DFT results

With GW (G0W0 from r²SCAN), we obtain for LiScS2 in P3m1 a calculated bandgap energy of 3.62 eV.
Calculations on Hf2ZrTi2N5 in I4/mmm with r2SCAN yield a calculated bandgap energy of 0.00 eV.
As measured, KGdS2 (R-3m) has a band gap of 3.76 eV (doped, band edge in photoluminescence excitation). Calculations on KGdS₂ in R3̄m with HSE06 yield a calculated bandgap energy of 3.31 eV.
With HSE06, we obtain for InSbTe in Pnma a calculated bandgap energy of 0.77 eV.
With r²SCAN+rVV10, we obtain for ScHf₅CuTe₂ in Amm2 a calculated bandgap energy of 0.00 eV.
With HSE06, we obtain for LaAsO₄ in I4₁/amd a calculated bandgap energy of 6.10 eV.
As measured, LiNb3O8 (P21/c) has a band gap of 3.89 eV (powder, optical absorption edge). Calculations on LiNb3O8 in P21/c with HSE06 yield a calculated bandgap energy of 4.64 eV.
With HSE06, we obtain for Sn₂₃O₄₄ in C2/m a calculated bandgap energy of 1.02 eV.